Meep, on r2SCAN+rVV10 with the gap of HSE06 predicts that tetragonal beryllium tin antimonide (BeSnSb$_2$) (space group I$\bar{4}$2d) has an ER of the wire-grid polarizer (WGP) at 193 nm of 14.9 dB and a TM transmittance of the wire-grid polarizer at 193 nm of 32 %. HSE06 predicts that monoclinic AuCuTeSe$_3$ (space group P2$_1$/m) has an E$_f$ of -0.10 eV/atom. PBEsol gives trigonal yttrium zirconium nitride (Y$_3$Zr$_2$N$_4$) (space group P$\bar{3}$m1) (wavelength: 633, thickness: 10) a color coordinate difference a* − b* of -42.9. Experimentally, GaTe (C2/m) has a volume of 29.94 Å³/atom (diffraction). vdW-DF3-opt2 gives rhombohedral gallium telluride (space group R3m) a cell volume per atom of 30.5 Å3/atom. r2SCAN predicts that orthorhombic Mn$_2$Pd$_5$Zn intermetallic (space group Pbam) has a site magnetic moment (max.) of 4.15 Bohr magnetons, a magnetic polarization J of 0.89 T, a magnitude of the spin polarization at the Fermi level of 8 % and a ferromagnetic stabilization energy relative to the lowest competing magnetic order of 47 meV per magnetic atom. r2SCAN gives tetragonal yttrium palladium oxide (YPd$_2$O$_4$) (space group I4$_1$/a) a density ρ of 7.34 g cm⁻³, an energy above the lowest-energy combination of other phases of -20 meV/atom, an E$_{coh}$ per atom of 5.18 eV/atom and a Fermi-level density of states of 0.34 per eV per atom. Boltzmann equation in r2SCAN gives orthorhombic magnesium zinc oxide (MgZn$_2$O$_3$) (space group Cmc2$_1$) a fractional contribution of intermode tunnelling to κ$_{ph}$ at T = 300 K from the phonon Boltzmann equation in r2SCAN of 0.79 %, a highest-to-lowest directional ratio of lattice thermal conductivity κ$_l$ at 300 K obtained by solving the BTE with r2SCAN force constants of 1.25, a smallest eigenvalue of the κ$_L$ tensor at 300 K (r2SCAN-BTE) of 23.73 W m-1 K-1, an average phonon linewidth-to-frequency ratio at 300 K from the Boltzmann transport equation with r2SCAN of 0.94 % and an average κ$_L$ at 300 K (BTE, r2SCAN) of 26.00 W m-1 K-1. r2SCAN predicts that tetragonal Mn$_3$FeCo$_4$ intermetallic (space group P4/mmm) has a minimum plasma energy ħω_p over all directions of 4.01 eV, an intraband plasma frequency maximised over crystal directions of 4.05 eV, a Drude plasma frequency for E ∥ a of 4.01 eV, an ω$_p$ (E ∥ b) of 4.01 eV, a c-axis plasma energy ħω_p of 4.05 eV and a r.m.s. velocity on the Fermi surface of 3.40 10⁵ m/s. r2SCAN gives rhombohedral ordered Ga$_{0.25}$Al$_{1.75}$O$_3$ (space group R$\bar{3}$) a r2SCAN Boltzmann-transport lattice thermal conductivity κ$_l$ along the best-conducting direction at 600 K of 9.54 W m-1 K-1. Boltzmann equation in r2SCAN predicts that orthorhombic ordered Sn$_{0.875}$Ge$_{0.125}$O$_2$ (space group Immm) has a highest-to-lowest directional ratio of lattice thermal conductivity κ$_l$ at 300 K obtained by solving the BTE with r2SCAN force constants of 1.18, a smallest eigenvalue of the κ$_L$ tensor at 300 K (r2SCAN-BTE) of 24.66 W m-1 K-1, an average phonon linewidth-to-frequency ratio at 300 K from the Boltzmann transport equation with r2SCAN of 0.86 % and a r2SCAN direction-averaged lattice thermal conductivity κ$_L$ at 300 K of 26.36 W m-1 K-1. phonons alone in r2SCAN, at 300 K predicts that orthorhombic Pd$_3$Ag$_4$ intermetallic (space group Immm) has an electron mean free path λ at 300 K (r2SCAN, with any SOC correction) of 57.2 nm and an electron-phonon resistivity ρ$_e$-ph at T = 300 K of 2.43 uOhm cm. r2SCAN gives Ti8C3N4 (space group C2/m) a magnetic moment per atom of 0.00 Bohr magnetons per atom. an optimally tuned hybrid (PBE-based) gives tetragonal ordered Mg$_{0.5}$Zn$_{0.5}$GeAs$_2$ (space group I$\bar{4}$) a tuned short-range exact-exchange mixing parameter of 25.5 % and a quadratic spread of the Wannier function used to tune the functional of 3.42 Å². As measured, Al2SiO5 (Pnma) has a band gap of 9.1 eV (single crystal, XPS valence edge plus core-level electron energy loss onset). HSE06 gives sillimanite (Al$_2$SiO$_5$) a calculated direct gap E$_g$^dir of 7.28 eV. r2SCAN+rVV10 gives Bi16Se3 (space group R-3m) a cell volume per atom of 33.7 Å3/atom. r2SCAN predicts that LaBiF6 (space group Amm2) (remark: without LO-TO splitting) has an ω$_{max}$(Γ) of 438 1/cm. r2SCAN+U predicts that a (310)-oriented surface of nickel orthosilicate spinel has an E$_{surf}$ of 1.91 J/m^2. r2SCAN gives orthorhombic tin selenide (Sn$_3$Se$_4$) (space group Pbam) a G of 13 GPa and a Young's modulus of 33 GPa. r2SCANh predicts that tetragonal Al$_2$GeS (space group I$\bar{4}$2d) (remark: without LO-TO splitting) has an ω$_{max}$(Γ) of 405 1/cm. r2SCAN, harmonic gives orthorhombic titanium tin oxide (Ti$_2$Sn$_3$O$_{10}$) (space group Cmm2) a lowest optical phonon frequency ω$_{opt}$(Γ) in r2SCAN (< 0 if imaginary) of 35 1/cm, a highest optical phonon frequency at the Gamma point calculated with r2SCAN without LO/TO splitting of 780 1/cm, a lowest cell-doubling phonon frequency (r2SCAN, negative if imaginary) of 2 1/cm, a r2SCAN imaginary soft-mode frequency (most negative value, 0 if none) of 0 1/cm, a maximum phonon energy ħω_max (r²SCAN) of 788 1/cm and a ⟨ω$_{ph}$⟩ (r2SCAN) of 383 1/cm. the Bethe-Salpeter equation (on r2SCAN's bands) predicts that pyrite-type MgSe$_2$ has a BSE-calculated electron–hole binding energy of the lowest-lying spin-singlet exciton of 0.289 eV and a splitting between the lowest singlet and the first non-dark singlet of 111 meV. GLLB-SC gives CaB2C2 (space group I4/mcm) a calculated difference between the direct and fundamental band gaps (GLLB-SC) of 0.35 eV. When TaC (Fm-3m) is measured, the superconducting temperature is 10 K (approximate value). isotropic Eliashberg theory in r2SCAN gives B1 tantalum carbide an isotropic Eliashberg T$_c$ of 11.4 K. r2SCAN+rVV10 predicts that monoclinic In$_3$Se$_2$S$_2$ (space group C2/m) has an E$_f$ of -0.68 eV/atom. r2SCAN predicts that Ni2TaAl (space group Fm-3m) has an E$_p$,mid/E$_p$,max of the three principal plasma energies of 1, a flat-surface absorptance averaged over the solar spectrum of 50 %, a T$_{vis}$ (daylight, 200 nm thick film) of 0.00 %, a LSPR quality factor −ε′/ε″ (λ = 555 nm) of 0.00, a R at 555 nm of 48 % and a reflectance difference between polarizations at 555 nm of 0 points. PBEsol gives LaMg2Bi2 (space group P-3m1) a G of 18 GPa and a Young's modulus of 47 GPa. r2SCAN gives a (10$\bar{1}$7)-oriented surface of rhombohedral gadolinium platinum aluminum silicide (Gd$_2$PtAl$_6$Si$_4$) (space group R$\bar{3}$m) an E$_{surf}$ of 0.96 J/m^2. Boltzmann equation in r2SCAN+rVV10, with Zn's mass set to 24.3 predicts that rhombohedral ordered ZnTe$_{0.5}$S$_{0.5}$ (space group R3m) (temperature: 300, grain: 20, mass of: Zn, mass: 24.3) has an average lattice thermal conductivity at 300 K (BTE, r2SCAN) with the atomic mass of one element changed of 13.36 W m-1 K-1, a lattice thermal conductivity along the most conductive direction at 300 K (BTE, r2SCAN, atomic mass of one element changed) of 14.47 W m-1 K-1, a smallest principal component of the lattice thermal conductivity tensor at 300 K from the Boltzmann transport equation with r²SCAN and a modified mass for one element of 11.13 W m-1 K-1, a κ$_{lat}$ anisotropy ratio (max/min) at 300 K from the r2SCAN phonon BTE with mass substitution on a single element of 1.30, a κ$_{lat}$ (avg., isotopically pure, 300 K, r2SCAN-BTE, mass of one element modified) of 14.06 W m-1 K-1 and a r²SCAN BTE mode-averaged phonon linewidth normalized by frequency at 300 K with mass substitution on one element of 1.40 %. evGW0 predicts that CdGeN2 (space group Pna21) has a calculated band gap E$_g$ of 2.41 eV. r2SCAN gives hexagonal zinc gallium oxide (Zn$_4$Ga$_2$O$_7$) (space group P6$_3$/mmc) a maximum zone-center phonon frequency without the nonanalytic correction of 670 1/cm and a fraction of the total integrated Raman intensity in the strongest peak of 34 %. G₀W₀@r2SCAN predicts that rhombohedral Bi$_4$SeS$_2$ (space group R$\bar{3}$m) has a G0W0/r2SCAN relative band narrowing at E$_F$ of -6 %, an occupied quasiparticle bandwidth from one-shot GW on r2SCAN of 6.28 eV and a G_0W_0(r²SCAN) QP spectral weight Z at the Fermi energy of 0.724. HSE06+D3 gives SrI2 (space group Pbca) a magnetic moment per atom of 0.00 Bohr magnetons per atom.